{"formula": "PbSrTi2O6", "sg": "P4/mmm", "xc": "revTPSS", "volume [Å³/atom]": 12}
{"formula": "CdPb2SeTe2", "sg": "I4mm", "case": "+3% biaxial strain in the (001) plane", "xc": "DFT-r2SCAN", "volume [Å³/atom]": 32}
{"formula": "Cs2Au2Br5I", "sg": "Fmm2", "xc": "DFT-PBE", "volume [Å³/atom]": 39}
{"formula": "Al3Rh", "sg": "Pm-3m", "case": "+1% uniaxial strain along [111]", "xc": "PET-OMat-S (machine-learned potential)", "volume [Å³/atom]": 15}
{"formula": "CoScLiF6", "sg": "P4_2nm", "xc": "PBE+U", "volume [Å³/atom]": 12}
{"formula": "ordered SrHf0.5Ti0.5O3", "sg": "C2/m", "xc": "MACE-MPA-0 (machine-learned potential)", "volume [Å³/atom]": 13}
{"formula": "chalcopyrite NaPN2", "sg": "I-42d", "case": "-1.6% biaxial strain in the (001) plane", "xc": "DFT-PBEsol", "volume [Å³/atom]": 11, "experimental value": "unstrained NaPN2 (I-42d): volume 10.78 Å³/atom (diffraction)"}
{"formula": "CsI", "sg": "Fm-3m", "case": "+3% biaxial strain in the (001) plane", "xc": "DFT-PBEsol", "volume [Å³/atom]": 59, "experimental value": "unstrained CsI (Pm-3m): volume 47.62 Å³/atom (diffraction)"}
{"formula": "RuCo2PdSi8", "sg": "Pmmm", "case": "at 12 GPa", "xc": "DFT-PBEsol", "volume [Å³/atom]": 13}
{"formula": "tetragonal SrC2", "sg": "I4/mmm", "xc": "DFT-PBE", "volume [Å³/atom]": 19, "experimental value": "volume 19.09 Å³/atom (diffraction)"}
{"formula": "K", "sg": "Fm-3m", "xc": "r²SCAN+D4", "volume [Å³/atom]": 75, "experimental value": "K (Im-3m): volume 72.23 Å³/atom (78 K, diffraction)"}
{"formula": "ordered LuGa0.5Al0.5O3", "sg": "Cm", "xc": "DFT-PBEsol", "volume [Å³/atom]": 11}
{"formula": "ordered CdS0.8Te0.2", "sg": "I-4m2", "xc": "DFT-PBEsol", "volume [Å³/atom]": 27}
{"formula": "CdTe", "case": "at 2 GPa", "xc": "DFT-PBE", "volume [Å³/atom]": 34, "experimental value": "CdTe (F-43m) at ambient pressure: volume 34.01 Å³/atom (diffraction)"}
{"formula": "CdZn5Sb4", "sg": "P-42m", "xc": "DFT-PBEsol", "volume [Å³/atom]": 25}
{"formula": "FeCr3Si4", "sg": "R3", "xc": "MACE-MPA-0 (machine-learned potential)", "volume [Å³/atom]": 12}
{"formula": "cubic Na2S", "xc": "DFT-r2SCAN", "volume [Å³/atom]": 23, "experimental value": "volume 23.39 Å³/atom (diffraction)"}
{"formula": "Al2Co6NbHfTa2", "sg": "P3m1", "xc": "DFT-PBE", "volume [Å³/atom]": 14}
{"formula": "SiO2", "sg": "P6222", "case": "+0.75% uniaxial strain along [1-100]", "xc": "PET-OMat-S (machine-learned potential)", "volume [Å³/atom]": 14, "experimental value": "unstrained SiO2 (P6222): volume 13.23 Å³/atom (diffraction)"}
{"formula": "Sn2SSe", "sg": "C2/m", "xc": "PW91", "volume [Å³/atom]": 27}
{"formula": "TiN", "case": "+2% uniaxial strain along [001]", "xc": "PET-OMat-S (machine-learned potential)", "volume [Å³/atom]": 10, "experimental value": "unstrained TiN (Fm-3m): volume 9.51 Å³/atom (diffraction)"}
{"formula": "SnAgNi2", "sg": "Fm-3m", "case": "+2.4% biaxial strain in the (110) plane", "xc": "PET-OMat-S (machine-learned potential)", "volume [Å³/atom]": 15}
{"formula": "GaCo3Mn3Si", "sg": "P4mm", "xc": "DFT-PBEsol", "volume [Å³/atom]": 11}
{"formula": "Pd2BaCSe", "sg": "P4mm", "case": "-1% biaxial strain in the (100) plane", "xc": "DFT (LDA)", "volume [Å³/atom]": 18}